Crystal & Symmetry & System & Functional & Remark & Result & expt. \\
\hline
Ga5AlAs6 & P3m1, #156 & neutral aluminum self-interstitial, 36-atom cell, from the pure elements & MACE-MPA-0 (machine-learned potential) & - & defect formation energy 1.96 eV & - \\
Cd2HgS2Te & P3m1 & neutral Te-on-Hg antisite, 24-atom cell & WC & - & calculated E_gap (HOMO-LUMO) 0.047 eV & - \\
W2MoGe2Si4 & Fmm2, #42 & neutral germanium-on-silicon antisite (next to 4 Ge, 1 Mo, 1 Si and 4 W), 27-atom cell, from the pure elements & DFT (LDA) & doubtful: it includes the strain energy of another functional's geometry & defect formation energy 0.63 eV & - \\
InScN2 & Cm, #8 & carbon dopant on a nitrogen site (site 2 of 6), 1 in 18 & B3LYP & doubtful & calculated widest gap in the density of states around EF 1.866 eV & - \\
HfSnTe3S & Pm, #6 & - & DFT (LDA) & doubtful & mean density of states in a window of roughly ±0.2 eV centred on EF 0.296 states/eV per atom & - \\
MnFeO2(0 0 1) slab & I41/amd, #141 & 4.5 Å film & DFT (PBEsol) & - & work function Φ 3.63 eV & - \\
cubic dicalcium silicide & - & - & DFT (LDA) & - & longitudinal acoustic velocity (polycrystalline average) 6.118 km/s; speed of sound (shear waves, polycrystal) 3.581 km/s; Debye temperature ΘD from the average sound velocity 383.8 K & - \\
cubic cesium iodide(1 1 0) slab & - & 6.6 Å film & DFT (PBE) & - & average nearest-neighbour interatomic distance 3.934 Å; distance between the top and bottom atomic planes of the slab 3.279 Å; min. internuclear distance 3.934 Å & - \\
CrBr2Cl & - & sheet & DFT (PBEsol) & - & E_form -1.00 eV/atom & - \\
Mg2Cd2S2TeSe & Pm, #6 & - & DFT (PBEsol) & - & me* 0.17 m_0 & - \\
thortveitite (scandium disilicate) & - & - & SevenNet-0 (machine-learned potential) & - & volume per atom 11.8 A^3/atom & volume = 11.47 Å³/atom (diffraction) \\
KCrP2S7 & C2, #5 & neutral sulfur self-interstitial, 33-atom cell & DFT (PBE) & - & net spin magnetization integrated over the cell 9 Bohr magnetons; maximum local spin moment 2.598 Bohr magnetons & - \\
MnSTe & Pca21 & (100) surface, 5.9 Å film & DFT (PBEsol) & - & average nearest-neighbour interatomic distance 2.356 Å; distance between the top and bottom atomic planes of the slab 5.072 Å; min. internuclear distance 2.241 Å & - \\
PtTeSe & - & sheet & RPBE & doubtful & valence band maximum below the vacuum level 4.74 eV & - \\
Mo3Se4S2 & - & sheet & r²SCAN+rVV10 & doubtful: it includes the strain energy of another functional's geometry & mixing enthalpy ΔH_mix with respect to MoSe2 and MoS2 in the same 2D structure -1.891 meV atom⁻¹ & - \\
W4Ag(1 1 0) slab & I4/mmm, #139 & 4.6 Å film & DFT (LDA) & - & work function Φ 4.77 eV & - \\